- FeCo5Ge2 [I4/mmm]: DFT-r2SCAN (remark: doubtful) atomic volume 12 Å3/atom
- LiH$_3$NBr [P2$_1$]: DFT-r2SCAN (remark: doubtful) orientationally averaged effective hole mass (harmonic average) 2.729 mₑ
- LuAgCuAl [F$\bar{4}$3m]: DFT-r2SCAN K$_0$ 105 GPa
- O1-NiO2 [P-3m1], -3% uniaxial strain along [0001]: mTASK electron effective mass m* 1.02 mₑ
- CrMn$_2$Pd [Fm$\bar{3}$m]: DFT-PBEsol (remark: doubtful: the cell is unstable against strain in DFT) stiffness matrix element C11 74.07 GPa, stiffness matrix element C12 130.9 GPa, stiffness matrix element C44 82.31 GPa
- Ir$_3$Co [I4/mmm], -2% uniaxial strain along [001]: DFT (LDA) (remark: doubtful) strain energy E$_s$ 7.800 meV per atom, uniaxial stress σ (positive in tension) -9.599 GPa
- MnTe [P6$_3$/mmc], -1% biaxial strain in the (0001) plane: DFT-PBEsol average v$_F$ 3.086 10⁵ m/s, largest local magnetic moment (spin contribution) 3.713 Bohr magnetons, strain energy E$_s$ 1.091 meV per atom, average in-plane stress (σ$_{xx}$ + σ$_{yy}$)/2 (tensile > 0) -0.752 GPa [measured: unstrained MnTe (NiAs type, P63/mmc): ordered moment 5 μB (for Mn)]
- In2GeCl6 [P-3m1]: DFT-HSE06 calculated electronic band gap 2.0 eV
- Li$_2$MnCl$_4$ [I$\bar{4}$2m]: SOGGA net magnetization 0.7 μB/atom
- Hf$_4$FeIr$_3$ [I4/mmm]: SevenNet-0 (machine-learned potential) E$_{form}$ -0.8 eV atom⁻¹
- InGa$_2$Al$_2$P$_5$ [Imm2]: TM (remark: doubtful: it includes the strain energy of another functional's geometry) E − E(I$\bar{4}$m2 ordering) -0.958 meV per atom
- MgSnF$_6$ [R$\bar{3}$], at 10 GPa: evGW0@r2SCAN calculated electronic band gap 10.5 eV
- AlB2-type CrB$_2$ [P6/mmm], +1.5% biaxial strain in the (0001) plane: DFT-r2SCAN net magnetization 0.7 μB/atom
- Sc$_2$Pd$_6$B [Fm$\bar{3}$m]: DFT (LDA) (remark: doubtful: it includes the strain energy of another functional's geometry) E$_{form}$ -0.8 eV atom⁻¹
- Ga$_2$S$_2$Te [R$\bar{3}$m], -2% biaxial strain in the (0001) plane: rev-vdW-DF2 D(E) averaged from about 0.2 eV below to about 0.2 eV above E$_F$ 0.261 states/eV per atom, strain energy E$_s$ 8.870 meV per atom, average in-plane stress (σ$_{xx}$ + σ$_{yy}$)/2 (tensile > 0) -3.078 GPa
- LiSeAsS [Cm], +1% biaxial strain in the (100) plane, other dimensions held: DFT-HSE06 calculated electronic band gap 0.9 eV
- NbRuFeIn [F$\bar{4}$3m], +3% biaxial strain in the (001) plane: BEEF-vdW atomic volume 16 Å3/atom
- Na2SiSe3 [Cmc21]: M08-HX calculated electronic band gap 5.1 eV
- BaCaLi2Bi4 [Imma]: BEEF-vdW (remark: doubtful: it includes the strain energy of another functional's geometry) E$_{form}$ -0.5 eV atom⁻¹
- K3TeO3F3 [R3]: DFT-PBEsol stiffness matrix element C33 36.81 GPa, stiffness matrix element C44 19.83 GPa, Poisson's ratio (Voigt–Reuss–Hill average) 0.292, polycrystalline longitudinal sound velocity 4.093 km s⁻¹, shear sound speed (polycrystalline) 2.220 km s⁻¹, θ$_D$ from elastic constants 285.5 K
- cubic LaFeO$_3$: optB88-vdW+U+SOC largest local magnetic moment (spin contribution) 4.450 Bohr magnetons, maximum on-site orbital magnetic moment (absolute value) 0.014 Bohr magnetons [measured: LaFeO3 (Pnma): ordered moment 3.77 μB (powder, for Fe, time-of-flight neutron diffraction)]
- Ti2CrPt9 [P4/mmm]: DFT-PBEsol net magnetization 0.3 μB/atom
- Fe5Ga2Si [I4/mmm], +1.5% biaxial strain in the (001) plane: DFT-r2SCAN net magnetization 1.3 μB/atom
- ZrTaSnSe$_6$ [Cm], on the lattice of ZrTaSnS6: r2SCAN+rVV10 mean distance to the closest neighbouring atom 2.598 Å, average nearest-neighbor distance at the 3-coordinate Se site 2.631 Å